formula, space group, theory, E_f [eV atom⁻¹], experimental value
V3N (vanadium nitride), "I-42m, no. 121", DFT-r2SCAN, -0.47, -
matlockite-type SrClF, -, DFT-PBE, -3.26, -
GdSeF, "P4/nmm, no. 129", DFT-r2SCAN, -3.16, -
PbCo2(HPO3)3, "R3m, no. 160", r²SCAN+U, -1.71, -
PdIrF8, P4212, DFT-PBE, -1.38, -
FeMoO4 (iron molybdenum oxide), "I41md, no. 109", r²SCAN+U, -1.83, FeMoO4 (phase not stated): formation enthalpy -1075 kJ/mol (298 K)
high-temperature LaIr2Si2, -, DFT-PBE, -1.02, -
LiCaP (lithium calcium phosphide), "P4/nmm, no. 129", LAK, -1.13, -
A-type Eu2O3, P-3m1, r²SCAN+rVV10, -3.20, Eu2O3 (Ia-3): formation enthalpy -1651.4 kJ/mol (298 K)
MgZr2Cu3 intermetallic, "P-3m1, no. 164", DFT-PBE, -0.15, -
AuAsO3, C2/m, DFT-HSE06, -0.73, -
YCu3S3, R-3, DFT-r2SCAN, -1.01, -
Cs2CdCl4 (cesium cadmium chloride), "C2/m, no. 12", DFT-PBE, -1.69, "Cs2CdCl4 (I4/mmm): formation enthalpy -1326 kJ/mol (powder, 298.1 K, solution calorimetry)"
Sb2TeSe2, "R3m, no. 160", r²SCAN+rVV10, -0.23, -
KMgSb (potassium magnesium antimonide), "P4/nmm, no. 129", HSEsol, -0.70, -
Sr2MnTcO5 (strontium manganese technetium oxide), "Ima2, no. 46", r²SCAN+U, -2.50, -
Ti5ON4, "I4/m, no. 87", DFT-PBE, -1.87, -
SrEu2HgSe4 (strontium europium mercury selenide), "Cmmm, no. 65", r²SCAN+rVV10, -1.75, -
ordered Na0.25Li0.75N, "Pm, no. 6", DFT-r2SCAN, -0.30, -
LiCu3Se3, C2/m, r²SCAN+rVV10, -0.43, -
NbMo2O6 (niobium molybdenum oxide), "P42/mnm, no. 136", DFT-r2SCAN, -2.30, -
Cs3Sc4S8 (cesium scandium sulfide), "R-3m, no. 166", DFT-r2SCAN, -1.91, -
NiFe2F6 (nickel iron fluoride), "Cmmm, no. 65", r²SCAN+U, -2.46, -
YBi3O6, R-3, DFT-r2SCAN, -1.86, -